Computed values

monoclinic Ag2CdSiSe2Te2 (space group Pm) / r²SCAN / average electron effective mass: 0.11 mₑ
tetragonal MnFe5Pd2 (space group I4/mmm) / PET-OMat-S (machine-learned potential) (remark: without LO-TO splitting) / maximum zone-center phonon frequency (no LO-TO splitting): 283 cm⁻¹
MoZn (space group I4/mmm), +2% biaxial strain in the (100) plane / PET-OMAD-S (machine-learned potential) / strain energy per atom: 10.43 meV/atom / ⟨σ_∥⟩ (tension positive): 5.498 GPa
α-PbO2-type GeO2, -3% isotropic strain within the (010) plane / MS-B86bl / mean atomic volume: 9.0 Å³ per atom; vs experimental value: unstrained GeO2 (P42/mnm): volume 9.21 Å³/atom (diffraction)
cubic Cr2AgS4 (space group Fd-3m), parallel spin configuration / HSE / calculated bandgap: 0.00 eV
Sc5BiSe4 (space group Immm) / GGA-PBEsol / bulk modulus K: 83 GPa
monoclinic Fe2Co7Pt3 (space group Cm), fixed Fe2Co7Ni3 cell / BEEF-vdW / magnetic moment per atom: 1.40 Bohr magnetons per atom
Pb3CdSSe3 (space group Imm2), +1% uniaxial strain along [100] / r2SCAN+rVV10 (remark: doubtful) / average electron effective mass: 0.42 mₑ